Calculated properties

- Bi2Te3-type In₂Te₃ (R-3m): HSE06+D3(BJ) mean atomic volume 28.9 Å³/atom; vs experiment: In2Te3 (F-43m): volume = 35.18 Å³/atom (diffraction)
- CrBrI2 (Cmcm): r²SCAN+rVV10 (remark: not the ground state) mean atomic volume 33.1 Å³/atom